First-principles data

Compound & Symmetry & Case & Method & Result & expt. \\
\hline
lead metastannate (PbSnO3) & No. 140 & +1.5% biaxial strain in the (001) plane, other dimensions held & HSE & theoretical E_g (direct) 3.270 eV; strain energy 6.198 meV per atom; avg. in-plane stress (+ = tension) 5.122 GPa & unstrained PbSnO3 (Fd-3m): band gap = 2.8 eV (powder, UV-vis diffuse reflectance) \\
stannite Cu2ZnGeS4 & I-42m & +1% uniaxial strain along [001] & r²SCAN & theoretical E_g (direct) 0.787 eV & unstrained Cu2ZnGeS4 (stannite, I-42m): band gap = 2.25 eV (300 K, direct) \\